DFT results

anti-K2NiF4-type Br₂K₄O
functional: r²SCAN+rVV10
volume per atom: 30.4 Å3/atom
experiment: volume = 31.25 Å³/atom (diffraction)

Ca₂LaO₆Ru (010) (Pc)
functional: DFT-r2SCAN
E_vac − E_VBM: 5.37 eV

Ag₈AlGa₇S₈Se₈ (010) (P1)
functional: DFT-r2SCAN
E_surf: 0.40 J/m²

Ho₂I₂Se (R-3m)
functional: r²SCAN+D4
density: 7.10 g cm⁻³
energy above the lowest-energy combination of other phases: -52 meV/atom
DOS(EF): 0.31 per eV per atom

YTa7O19 (P-6c2)
functional: DFT-r2SCAN
shear modulus G: 56.7 GPa
tensile modulus: 156 GPa

AsCHf₃ (Cmcm)
functional: DFT-r2SCAN
density: 12.55 g cm⁻³
energy above the lowest-energy combination of other phases: -33 meV/atom
cohesive energy per atom: 6.99 eV atom⁻¹
DOS(EF): 0.36 per eV per atom

2H-Se₂V
functional: r²SCAN+rVV10
interlayer sliding barrier: 1.48 meV/Å²
energy barrier for interlayer sliding at the more resistant gap if two exist: 1.48 meV/Å²

BaGaF5 (P212121)
functional: DFT-r2SCAN
formation energy: -3.53 eV atom⁻¹

BiAuMo2O8 (C2/m), (11-1) surface
functional: r²SCAN+rVV10
semi-local DFT ionization potential (IP): 7.32 eV
electron affinity (semilocal DFT): 5.28 eV

AlGeSb (P-3m1)
functional: r²SCAN+rVV10
volume per atom: 27.5 Å3/atom

Heusler AlFe₂V (331), NM calculation
functional: DFT-PBEsol
E_surf: 3.49 J/m²

Ag₂O₃Te (100) (P2₁/c)
functional: band alignment (HSE06, as a correction to r²SCAN+rVV10)
limiting carrier injection barrier from rutile TiO₂ (HSE06): -2.42 eV
HSE06 valence band offset Ev(rutile TiO₂) − Ev(material): -2.42 eV
HSE06 electron injection barrier from rutile TiO₂ at the most stable facet: 2.24 eV

BiRhSb (P2₁/c)
functional: r²SCAN+rVV10
density: 10.32 g cm⁻³
energy above the lowest-energy combination of other phases: -11 meV/atom
cohesive energy per atom: 4.07 eV atom⁻¹
DOS(EF): 0.09 per eV per atom

Mn₃Ni₂O₈ (C2/m)
functional: r²SCAN+U, at 300 K with vibrations
atomic volume at 300 K with phonon contributions (r2SCAN+U): 10.08 Å3/atom

orthorhombic ZnGeN2 (Pna21), (210) surface
functional: r²SCAN+rVV10
remark: may be polar
E_surf: 2.20 J/m²

AsGa₄P₃ (P-43m)
functional: DFT-r2SCAN
B0: 84 GPa

GeIrTi (100) (Pnma)
functional: DFT-r2SCAN
work function: 3.56 eV

La₃Mg₃Ni₂ (C2/m)
functional: DFT-r2SCAN
B0: 46 GPa

Mg₁₆Nb₃₁O₉₆V (P1)
functional: PBE0
DFT-PBE0 energy gap Eg: 4.95 eV

Mo₂O₆Ta (P4₂/mnm)
functional: DFT-HSE06
remark: without spin-orbit coupling
minimum vertical separation between the two lowest conduction bands near the CBM (HSE06, up to 5 eV): 0.61 eV

Cd₂MgTe₄Zn (I-42m), NM calculation
functional: r²SCAN+rVV10
density: 5.25 g cm⁻³
cohesive energy per atom: 2.66 eV atom⁻¹

B2 ScIr (Pm-3m), (110) surface
functional: DFT-r2SCAN
work function: 4.18 eV

NbSn (Pnma)
functional: DFT-r2SCAN
volume per atom: 21.7 Å3/atom

In3AsO7 (C2221), (221) surface
functional: DFT-r2SCAN
E_surf: 1.34 J/m²

InPrPt₄ (111) (F-43m)
functional: DFT-r2SCAN
E_surf: 1.33 J/m²

SSe₃Zn₄ (R3m)
functional: DFT-HSE06
theoretical Eg (direct): 2.53 eV

Li₆Nb₂O₇ (C2/c)
functional: DFT-HSE06
theoretical Eg (direct): 1.64 eV
theoretical electronic band gap Eg with SOC included: 1.22 eV
density: 3.94 g cm⁻³
energy above the lowest-energy combination of other phases: 45 meV/atom

α-B₃LaO₆
functional: DFT-HSE06
theoretical Eg (direct): 7.34 eV
density: 4.20 g cm⁻³
energy above the lowest-energy combination of other phases: 8 meV/atom
experiment: density = 4.219 g/cm³ (single crystal, calculated from X-ray cell)

Al₂CV₃ (110) (P4₁32)
functional: DFT-r2SCAN
E_surf: 2.39 J/m²

Ge₃ScTe₆ (P2₁/m)
functional: r²SCAN+rVV10
volume per atom: 29.2 Å3/atom

C₄Nb₅Zr (C2/m), F interstitial (Fᵢ)
functional: DFT-r2SCAN
E_bind (single F interstitial): 2.70 eV
ΔV_rel(F_i): 3.8 Å³
difference in total cell magnetic moment (with minus without one interstitial F atom): 0.00 μ_B

Al₄N₇Ti₁₂ (P6₃mc), NM calculation
functional: DFT-r2SCAN
volume per atom: 12.4 Å3/atom